First-principles data

When Hf2V3Os in R-3m is calculated with DFT-r2SCAN, the calculated E_g is 0.0 eV.
We ran evGW@r2SCAN on C2N2S3 in Pnma (on the lattice of C2N2Se3) and found that its calculated E_g is 6.0 eV.
When HgZn₅S₅Se in P3m1 (uniaxial [0001] strain of -2.4%) is calculated with AM05, the calculated E_g is 1.1 eV.
We ran DFT (LDA) on cubic BTO in Pm3̄m (-2.4% (001) biaxial strain, out-of-plane dimension fixed) and found that its calculated E_g is 1.7 eV. When unstrained BaTiO3 (Pm-3m) is measured, the band gap is 3.41 eV (thermal gap from high-temperature equilibrium conductivity (above 600 C), conductivity minimum vs PO2).
When Al₃N₂As in I4̄m2 (under biaxial strain of +0.75% in the (001) plane) is calculated with TM, the calculated E_g is 0.0 eV.
We ran DFT-r2SCAN on chalcopyrite CdGeAs2 in I-42d (at 1 GPa) and found that its calculated E_g is 0.2 eV. When CdGeAs2 (I-42d) at ambient pressure is measured, the band gap is 0.53 eV.
When boron nitride in P6̄m2 is calculated with HLE16, the calculated E_g is 5.3 eV. Measurements on it find an optical gap of 6.04 eV (deep-UV cryogenic micro-photoluminescence of the exciton).
When chromium(II) sulfide in P6₃/mmc (under biaxial strain of +2.4% in the (0001) plane) is calculated with DFT-HSE06, the calculated E_g is 0.0 eV.
We ran TASK on Na2BaNb2O7 in I4/mmm and found that its calculated E_g is 2.5 eV.
We ran MVS on Ge₃Se₂Te in P3m1 and found that its calculated E_g is 0.6 eV.
When orthorhombic perovskite magnesium metagermanate is calculated with DFT-HSE06, the calculated E_g is 5.0 eV. As measured, MgGeO3 (Pbca) has an optical gap of 5.68 eV (polycrystal, 295 K, diffuse reflectance).
When C4H4GaI3N2 in P-1 is calculated with optB86b-vdW, the calculated E_g is 2.1 eV.